Calculated properties

Compound; Symmetry; System; Method; Remark; Result; measured
Rb2Co3As2O9; C2; -; r2SCAN; -; cell volume per atom 14 Å3/atom; -
Li2CrVO4; R-3m; -; r2SCAN+U; the magnetic order is undecided; net magnetic moment μ 0.0 μB/atom; -
PdSiBr8; P-1; -; r2SCAN+rVV10; -; "mass per unit volume 4.30 g/cm³; decomposition energy ΔEd (compound minus competing phases) 25 meV atom⁻¹; atomization energy per atom 2.67 eV/atom"; -
TiAs2Se2S3; C2; -; vdW-DF-cx; -; net magnetic moment μ 0.0 μB/atom; -
AuAgCs2Cl6; Fm-3m, no. 225; -; r2SCAN+rVV10; -; formation energy per atom -1.4 eV/atom; -
SbOCl4; P1, no. 1; -; r2SCAN+D3; -; cell volume per atom 26 Å3/atom; -
Bi3Te3BrCl2; P63cm, no. 185; -; r2SCAN+rVV10; -; formation energy per atom -0.7 eV/atom; -
SnThF6; P3, no. 143; -; DD-r2SCANH with spin-orbit coupling; -; DD-r²SCANH direct–fundamental gap difference Eg,dir − Eg 0.37 eV; -
TaCrF7; C2/c, no. 15; -; r2SCAN+U; -; formation energy per atom -3.2 eV/atom; -
FeAgKTe2; Cmme, no. 67; -; r2SCAN; -; "mass per unit volume 5.25 g/cm³; decomposition energy ΔEd (compound minus competing phases) -5 meV atom⁻¹; atomization energy per atom 3.11 eV/atom"; -
Tl2O3; Pnma, no. 62; -; r2SCAN; -; cell volume per atom 15 Å3/atom; Tl2O3 (Ia-3): volume = 14.65 Å³/atom (diffraction)
NaCo(CO3)2; R3; -; r2SCAN; -; "G-modulus 42 GPa; E 106 GPa"; -
CsB2F7; C2, no. 5; -; r2SCAN; -; formation energy per atom -3.1 eV/atom; -
perovskite ZrLaO2N; -; -; HSE06; -; calculated E_gap 2.8 eV; band gap = 2.8 eV
KPaSe3; Pm-3m; -; r2SCAN+rVV10; -; formation energy per atom -1.5 eV/atom; -
brownmillerite AlMnSr2O5; -; transition: Néel; r2SCAN+U fit to orders, mean field; -; MFA antiferromagnetic transition temperature T_N by energy-mapping analysis 94 K; -
ordered K0.5Na0.5C; Pnma, no. 62; -; DD-r2SCANH; -; DD-r²SCANH direct–fundamental gap difference Eg,dir − Eg 0.05 eV; -
Tl3Cs2I7; P4/mmm, no. 123; -; HSE06; -; calculated direct band gap 0.97 eV; -
AuTe2Cl; Cmcm, no. 63; -; r2SCAN+rVV10; -; "mass per unit volume 7.59 g/cm³; decomposition energy ΔEd (compound minus competing phases) -45 meV atom⁻¹; atomization energy per atom 2.88 eV/atom; DOS(EF) 0.06 per eV per atom"; -
Au4ZrMg3; Im-3m, no. 229; -; r2SCAN; -; cell volume per atom 18 Å3/atom; -
Cs5V2Sb2As2; C2/m; -; r2SCAN+rVV10; -; cell volume per atom 36 Å3/atom; -
ReLa2O5; I4/m, no. 87; -; r2SCAN; -; "mass per unit volume 7.49 g/cm³; decomposition energy ΔEd (compound minus competing phases) -48 meV atom⁻¹; atomization energy per atom 6.77 eV/atom"; -
TlPrHgTe3; R3m; -; r2SCAN+rVV10; -; cell volume per atom 36 Å3/atom; -
Nb2ThMnO8; C2, no. 5; -; r2SCAN+U; -; formation energy per atom -3.2 eV/atom; -
CuC4N3; C2/m; -; r2SCAN+rVV10; -; formation energy per atom 0.5 eV/atom; -
La2Pt3Si5; Ibam; -; r2SCAN; -; formation energy per atom -1.1 eV/atom; -
NaSbO3; R-3c; compare: structure; PBEsol; -; "volume calculated with the PBEsol functional 11.59 Å3/atom; PBEsol formation enthalpy ΔHf at 0 K -1.586 eV/atom"; NaSbO3 (R-3): volume = 12.92 Å³/atom (diffraction)
Cr3NaO6; C2/c, no. 15; -; PBE; -; formation energy per atom -1.9 eV/atom; -
LuO(OH); Pmn21; -; r2SCAN+rVV10; -; cell volume per atom 11 Å3/atom; -
Be2SiO4; I-4, no. 82; -; PBE; -; formation energy per atom -2.7 eV/atom; Be2SiO4 (phenakite, R-3): formation enthalpy = -2145.6 kJ/mol (298.15 K)
SnMnNa2S4; I-4, no. 82; -; HSE06; -; calculated E_gap 2.9 eV; NaSn0.5Mn0.5S2 (alloy, trigonal, R-3m): band gap = 0.7 eV
Se2Br2; Aea2; -; r2SCAN+rVV10; -; cell volume per atom 30 Å3/atom; volume = 31.48 Å³/atom (diffraction)